Computed values

Compound, Space group, Case, Theory, Remark, Work function φ [eV], experimental value
Fe2AsI, P4mm, "two-dimensional (2D) nanosheet, 2-layer", PBE+D3(BJ), doubtful, 5.2, -
trigonal Ti2C, R-3m, "(11-20) surface plane, 7.6-Å-thick slab", DFT (LDA), -, 3.3, -
WMoTe2Se2, -, two-dimensional (2D) nanosheet, optB88-vdW, -, 4.6, -
CaF2-type NiSi2, -, "(111) surface plane, 12.4-Å-thick slab", DFT-r2SCAN, -, 4.6, NiSi2 (Fm-3m): work function = 5.03 eV
WMn, Cmm2, "(010) surface, 8.5 Å film", DFT-PBEsol, -, 4.9, -
2H-TaS2, P63/mmc, "sheet, 1 layer", PBE+D3(BJ), -, 5.9, TaS2 (P63/mmc): work function = 5.6 eV
Al6As3SbP2, Cm, "(010) surface plane, 6.0-Å-thick slab", DFT-PBEsol, doubtful, 5.0, -
yttrium ruthenium phosphide YRu2P2, I4/mmm, "(100) surface plane, 10.0-Å-thick slab", DFT-PBEsol, -, 4.3, -